Calculated properties

We ran mBJ on Ag4SeSO8 (space group F222, orthorhombic) and found that its hole conductivity effective mass (directional harmonic mean) is 2.872 m₀.
When the (001) face of BiZn (space group Pbca, orthorhombic) (thickness t = 12.4 Å) is calculated with PBEsol, the surface formation energy is 0.22 J m⁻².
When Au2Ag3Eu (space group Cmmm, orthorhombic) is calculated with MACE-MPA-0 (machine-learned potential), the V/N is 21.8 Å^3/atom.
We ran PBE+D3(BJ) on 1T-TiTe2 (space group P-3m1, trigonal) and found that its theoretical band gap E_g is 0.00 eV. Experiment gives TiTe2 (P-3m1) a band gap of 0 eV (metallic, no gap).